[PET-OMat-S+D3(BJ) (machine-learned potential)] MgGeSb2 in Pna2_1, (001)-plane biaxial strain: +0.5%: energy relative to the unstrained cell = 0.392 meV/atom, mean in-plane stress, positive in tension = 0.401 GPa
[PBE] Cd2AsCl in P3m1, (0001)-plane biaxial strain: -1%: lattice constant a = 4.459 Å, lattice constant c = 7.144 Å, density = 4.526 g/cm³, mean distance to the nearest neighbour = 2.637 Å, shortest distance from Cd to its first shell of neighbours = 2.568 Å, longest distance from Cd to its first shell of neighbours = 2.825 Å
[r²SCAN] GaBSb2 in C2/m: volume = 19.7 Å³ per atom
[PBEsol] tantalum vanadium carbide Ta2VC3 in P-3m1, uniaxial [0001] strain of -2.4%, laterally clamped: density of states within about 0.2 eV of the Fermi level = 0.398 states/eV per atom
[AM05] TaWMo2C4 in P-6m2, +3% uniaxial strain along [1-100]: density of states within about 0.2 eV of the Fermi level = 0.305 states/eV per atom
[PBEsol] lead zirconium tin oxide Pb2ZrSnO6 in P4mm, (100)-plane biaxial strain: -2.25%, cell clamped out of plane: hole mass (harmonic mean over directions) = 0.810 m_e, energy relative to the unstrained cell = 17.34 meV/atom, mean in-plane stress, positive in tension = -8.888 GPa
[rigid-ion Morse (force field)] monoclinic Sc2O3, uniaxial [001] strain of +4.5% (remark: doubtful: it relaxed to a cell whose proportions differ from the given one's by over 8%): volume = 11.6 Å³ per atom [measured: unstrained Sc2O3 (Ia-3): volume = 11.92 Å³/atom (diffraction)]
[PBEsol] GeSn5N8 in F-43m, -3% uniaxial strain along [001]: volume = 12.5 Å³ per atom
[PBEsol] cobalt zinc selenide CoZnSe2 in Cm: largest spin moment on one atom = 1.764 μB
[TPSS] Hf2TaNbN4 in P-6m2, P-6m2 order with 20% unlike pairs (remark: doubtful: it includes the strain energy of another functional's geometry): energy relative to the P3m1 order with 20% unlike pairs = 5.691 meV/atom
[PBEsol] hafnium zirconium titanium oxide Hf2ZrTiO8 in P-4m2: volume = 10.6 Å³ per atom
[PBE] magnesium copper selenide MgCu2Se2 in P-4m2, uniaxial [100] strain of +1%: lattice constant c = 5.329 Å, density = 5.057 g/cm³, mean distance to the nearest neighbour = 2.546 Å, shortest distance from Se to its first shell of neighbours = 2.516 Å, longest distance from Se to its first shell of neighbours = 2.616 Å, mean transverse strain = -0.349 %
[PET-OMat-S+D3(BJ) (machine-learned potential)] copper cobalt tin sulfide Cu2CoSnS4 in Fmm2, (001)-plane biaxial strain: +1%: energy relative to the unstrained cell = 0.906 meV/atom, mean in-plane stress, positive in tension = 0.786 GPa
[SCAN] LuVIn intermetallic in Fmm2: net magnetic moment = 0.00 μB per atom
[PBE] SnSi4C5 in I-4m2, -0.75% biaxial strain in the (001) plane: lattice constant a = 3.164 Å, lattice constant c = 22.82 Å, density = 4.233 g/cm³, mean distance to the nearest neighbour = 1.927 Å, shortest distance from C to its first shell of neighbours = 1.892 Å, longest distance from C to its first shell of neighbours = 2.131 Å
[LAK] strontium zirconium tin oxide Sr2ZrSnO6 in P4/m, (001)-plane biaxial strain: +2%: mean electron effective mass = 0.45 electron masses
[PBE] Cd2SSe in R-3m, (0001)-plane biaxial strain: +1.6%, cell clamped out of plane (remark: doubtful: the average over energy may be far from the value at the Fermi level itself, and can even change the other way): density of states within about 0.2 eV of the Fermi level = 0.115 states/eV per atom
[PBEsol] Ga5P4As in R3m, uniaxial [1-100] strain of -0.8%: lattice constant a = 3.856 Å, lattice constant c = 47.53 Å, density = 4.433 g/cm³, mean distance to the nearest neighbour = 2.360 Å, shortest distance from Ga to its first shell of neighbours = 2.350 Å, longest distance from Ga to its first shell of neighbours = 2.442 Å
[MS2] SiC in P-6m2 (remark: doubtful: it includes the strain energy of another functional's geometry): formation energy = 1.16 eV per atom [measured: SiC (phase not stated): formation enthalpy = -65.3 kJ/mol (298 K, marked uncertain)]
[PET-OMat-S (machine-learned potential)] titanium vanadium oxide TiVO4 in I-4m2, (001)-plane biaxial strain: +3.6%: energy relative to the unstrained cell = 21.23 meV/atom, mean in-plane stress, positive in tension = 7.523 GPa
[MACE-MPA-0 (machine-learned potential)] hafnium zirconium titanium silicide HfZr2TiSi4 in Pmm2, P = 9 GPa: volume = 16.1 Å³ per atom
[PET-OMAD-S (machine-learned potential)] zirconium tin telluride ZrSn3Te8 in R-3m (remark: without LO-TO splitting): highest zone-center phonon frequency = 182 cm⁻¹
[PBE] In2GaAlS6 in P-6m2: calculated smallest direct gap = 0.203 eV
[PBE] thallium manganese fluoride TlMnF3 in Pm-3m, fixed KMnF3 cell: Poisson's ratio (Hill average) = 0.347, longitudinal speed of sound in a polycrystal = 4.032 km/s, transverse speed of sound in a polycrystal = 1.949 km/s, elastic Debye temperature = 262.6 K
[PBE] Mn3Sn intermetallic in P6_3/mmc: net magnetic moment = 1.26 μB per atom
[PBE] gallium aluminum phosphide GaAlP2 in P-4m2: lattice constant a = 3.896 Å, lattice constant c = 5.499 Å, density = 3.156 g/cm³, mean distance to the nearest neighbour = 2.382 Å
[r²SCAN] strontium zirconium titanium oxide Sr2ZrTiO6 in I4/m, uniaxial [001] strain of +1%: lattice constant a = 5.626 Å, lattice constant c = 8.186 Å, density = 5.259 g/cm³, mean distance to the nearest neighbour = 2.110 Å, shortest distance from Ti to its first shell of neighbours = 1.959 Å, longest distance from Ti to its first shell of neighbours = 1.991 Å
[PBE+D3(BJ)] SnPtS2Se2 in P2/m: volume = 21.6 Å³ per atom
[HSE03] sodium gold indium phosphide Na2AuInP2 in P-4m2: calculated band gap = 0.00 eV
[GFN1-xTB (tight binding)] hexagonal-diamond Ge in P63/mmc: bulk modulus = 70 GPa [measured: Ge (Fd-3m): bulk modulus = 76 GPa (isotropic aggregate from single-crystal data)]
[AM05+SOC] Hf3AlC in Pm-3m, on the lattice of Ti3AlC: density of states within about 0.2 eV of the Fermi level = 0.347 states/eV per atom
[PET-OMat-S (machine-learned potential)] Ba2ScTaO6 in P4/mmm, +1.5% biaxial strain in the (110) plane: energy relative to the unstrained cell = 5.445 meV/atom, mean in-plane stress, positive in tension = 3.930 GPa